Computed values

hexagonal Ni$_{2}$Si$_{3}$ (P6$_{3}$/mmc), interstitial Cl atom | DFT (r2SCAN) (remark: with the framework broken) | single-atom chlorine binding energy in the host -3.02 eV
tetragonal YZrRu$_{2}$(212) surface (P4/mmm) | DFT (r2SCAN) | workfunction 3.36 eV
AgInSe2 (R-3m) | r2SCAN+rVV10 | calculated band gap 0.00 eV; vs measured: AgInSe2 (chalcopyrite, I-42d): band gap = 1.24 eV
monoclinic K$_{2}$Hf$_{3}$Se$_{6}$(001) surface (C2/m) | DFT (r2SCAN) | workfunction 1.51 eV
Ag2CdSiTe4 (I-4) | hybrid DFT (HSE06) | calculated smallest direct gap 1.44 eV | calculated band gap in the presence of spin-orbit coupling 1.19 eV
orthorhombic Hf$_{3}$Cu$_{4}$Ga$_{4}$ (Immm), neutral Hf vacancy, Hf-rich | DFT (r2SCAN) | defect formation enthalpy ΔH$_{f}$ 3.20 eV
orthorhombic CrOCl(001) surface (Pmmn) | r2SCAN+rVV10 | ionisation energy 6.40 eV
cubic Pd$_{7}$Ge(111) surface (Fm$\bar{3}$m) | RPBE | energy of hydrogen adsorption with the revised Perdew–Burke–Ernzerhof (RPBE) functional -0.44 eV
triclinic Zn$_{8}$CrTa$_{15}$N$_{32}$ (P1) | DFT (r2SCAN) (remark: the magnetic order is undecided) | maximum local magnetic moment 0.89 μB | saturation magnetisation μ_0M_s 0.02 T | energy of the lowest non-ferromagnetic order relative to the ferromagnetic state 0.0 meV per magnetic atom
triclinic CuMg$_{2}$IrO$_{6}$ (P1) | DFT (r2SCAN) (remark: the magnetic order is undecided) | maximum local magnetic moment 0.91 μB | saturation magnetisation μ_0M_s 0.00 T
SnGe4Te4Se (R3m) | hybrid DFT (HSE06) | calculated smallest direct gap 0.87 eV | calculated band gap in the presence of spin-orbit coupling 0.65 eV
orthorhombic K$_{2}$WSe$_{4}$ (Pnma) | DFT (r2SCAN) | r2SCAN-calculated ε$_{inf}$ 5.02
BaMnO4 (Pnma) | r2SCANh | volume per atom 15.2 Å3/atom; vs measured: volume = 15.10 Å³/atom (diffraction)
β-MnNi, interstitial H atom | DFT (r2SCAN) | single-atom hydrogen binding energy in the host -0.24 eV | V(host + one H atom) − V(host) 1.6 Å³
KBa7W8O32 (P1) | B3LYP | calculated density 5.86 g/cm³ | formation energy with respect to competing phases 35 meV per atom
rhombohedral KNdO$_{2}$ (R$\bar{3}$m) | hybrid DFT (HSE06) (remark: 4f levels left out) | calculated band gap 5.15 eV